First-principles data

Compound & Space group & System & expt. & Method & Remark & Result \\
\hline
ordered Sr$_{0.5}$Ca$_{0.5}$O & I4$_1$/amd & - & - & PET-OMat-S (machine-learned potential) & - & single-crystal elastic constant C44 61.49 GPa; Voigt-Reuss-Hill Poisson ratio ν$_{VRH}$ 0.227; longitudinal sound speed in the polycrystalline material 6.492 km s⁻¹; aggregate shear-wave velocity V$_S$ 3.857 km s⁻¹; Θ$_D$ (elastic) 505.4 K \\
Hf$_2$Sn intermetallic & Cmmm & biaxial ε$_∥$ = +2%, (100) plane & - & HSE06 hybrid DFT & without LO-TO splitting & top zone-centre optical mode 173 cm^-1 \\
Sr4SbTe2Cl & I4/mmm & +2.4% biaxial strain in the (100) plane & - & DFT (PBEsol) & - & strain-induced change in total energy 9.099 meV/atom; average in-plane stress (tensile positive) 1.625 GPa \\
Al$_3$GaPAs$_2$Sb & P1 & - & - & DFT (PBEsol) & doubtful & effective mass of electrons 0.18 mₑ \\
WPt$_2$Cu intermetallic & P4/mmm & - & - & DFT (PBEsol) & - & N(E) within ~0.2 eV of E$_F$ 0.458 states/eV per atom; mean Fermi speed 5.508 10⁵ m/s; Voigt–Reuss–Hill shear modulus 119.8 GPa; VRH Young's modulus 311.1 GPa; single-crystal elastic constant C11 461.1 GPa; single-crystal elastic constant C12 124.8 GPa \\
SrVNO2 & P4mm & - & - & r2SCAN meta-GGA & - & κ$_l$,avg (300 K) 7.412 W/m-K; κ$_{lat}$ ⊥ c at room temperature 8.873 W/m-K; directionally averaged lattice thermal conductivity at room temperature without isotope scattering 7.431 W/m-K \\
Co$_2$IrZn intermetallic & P4/mmm & - & - & PBEsol+SOC & - & N(E) within ~0.2 eV of E$_F$ 1.600 states/eV per atom; highest spin magnetic moment among all atomic sites 1.712 μ_B; highest atom-resolved orbital moment m$_L$ in absolute value 0.125 μ_B \\
ZrRu3O8 & Immm & on the lattice of TiRu3O8 & - & HSE06 hybrid DFT & - & computed electronic band gap 0.00 eV \\
B$_3$N$_2$P & I$\bar{4}$m2 & - & - & SCAN & doubtful & orientationally averaged effective hole mass (harmonic average) 0.289 mₑ \\
MgBeSi$_2$As$_4$ & I$\bar{4}$ & - & - & HSE06 hybrid DFT & - & computed electronic band gap 1.82 eV \\
NbW$_3$ intermetallic & P4/mmm & - & - & r2SCAN meta-GGA & - & longitudinal sound speed in the polycrystalline material 5.245 km s⁻¹; aggregate shear-wave velocity V$_S$ 2.770 km s⁻¹; Θ$_D$ (elastic) 363.1 K \\
yttrium niobium oxide (YNbO$_4$) & P2/c & - & - & DFT (PBEsol) & - & static ε$_r$ 17.3 \\
AgTeF$_6$ & Fm$\bar{3}$m & - & - & r²SCAN-L & - & N(E) within ~0.2 eV of E$_F$ 0.174 states/eV per atom \\
α-O & C2/m & pressure: 6 GPa & - & rVV10 & - & cell volume per atom 12.2 Å³ per atom \\
ordered Mo$_{0.75}$W$_{0.25}$O$_3$ & Cm & biaxial ε$_∥$ = -1.2%, (001) plane & - & HSE06 hybrid DFT & - & computed lowest direct bandgap 2.101 eV \\
ZrSc$_7$Bi$_4$ intermetallic & I$\bar{4}$2m & - & - & r2SCAN meta-GGA & without LO-TO splitting & top zone-centre optical mode 265 cm^-1 \\
strontium tin telluride (Sr$_4$SnTe$_5$) & R$\bar{3}$m & - & - & HSE06 hybrid DFT & - & ΔE$_f$ -1.60 eV/atom \\
InGaAsSb & Pmm2 & - & - & r2SCAN meta-GGA & - & maximum first-shell Ga–neighbour separation r$_{max}$ 2.645 Å \\
TiV$_4$W intermetallic & F$\bar{4}$3m & biaxial ε$_∥$ = -2%, (001) plane & - & SevenNet-l3i5 (machine-learned potential) & - & frequency of the lowest Γ-point optical mode (negative values denote imaginary frequencies) 111.3 cm^-1 \\
Sr$_2$Cr$_3$As$_2$O$_2$ & I$\bar{4}$m2 & pressure: 8 GPa & Sr2Cr3As2O2 (I4/mmm) at ambient pressure: ordered moment 3.34 μB (for Cr, neutron powder diffraction) & r2SCAN meta-GGA & - & N(E) within ~0.2 eV of E$_F$ 0.243 states/eV per atom; spin polarization near E$_F$ 4.94 %; highest spin magnetic moment among all atomic sites 3.231 μ_B \\
Ga$_2$AlBAs$_4$ & I$\bar{4}$2m & - & - & r2SCAN meta-GGA & - & cell volume per atom 20.2 Å³ per atom \\
mercury gallium selenide (HgGa$_2$Se$_4$) & P$\bar{4}$2m & - & - & r2SCAN meta-GGA & - & cell volume per atom 26.2 Å³ per atom \\
aluminum phosphide (AlP) & Cmc2$_1$ & - & - & DFT (PBEsol) & - & cell volume per atom 20.4 Å³ per atom \\
rhombohedral Bi & - & - & volume 35.07 Å³/atom (78 K, diffraction) & vdW-DF3-opt1 & - & cell volume per atom 35.1 Å³ per atom \\
Ba$_2$Ag$_6$SnPb intermetallic & Amm2 & - & - & r2SCAN meta-GGA & - & cell volume per atom 26.5 Å³ per atom \\
scandium zirconium phosphide (ScZrP) & P4/nmm & - & - & TPSS & - & N(E) within ~0.2 eV of E$_F$ 0.907 states/eV per atom \\
cobalt tin silicide (CoSnSi) & F$\bar{4}$3m & - & - & MACE-MPA-0 (machine-learned potential) & - & bulk modulus B$_0$ 136 GPa \\
MgPbHg2S4 & Cm & - & - & r2SCAN meta-GGA & - & frequency of the lowest Γ-point optical mode (negative values denote imaginary frequencies) 19.30 cm^-1 \\
palladium fluoride (PdF$_4$) & Fdd2 & +2.4% (001) biaxial strain, out-of-plane dimension fixed & - & HISS & - & computed electronic band gap 3.92 eV \\
yttrium indium gallium nitride (YIn$_2$GaN$_4$) & P3m1 & - & - & DFT (PBEsol) & - & effective mass of electrons 0.12 mₑ \\
ordered Rb$_{1.5}$K$_{0.5}$S & P$\bar{4}$m2 & - & - & DFT (PBEsol) & - & cell volume per atom 36.6 Å³ per atom \\
ordered YAs$_{0.75}$Sb$_{0.25}$ & Cmmm & in the Sc$_4$As$_3$Sb lattice & - & HSE06 hybrid DFT & - & computed electronic band gap 0.00 eV \\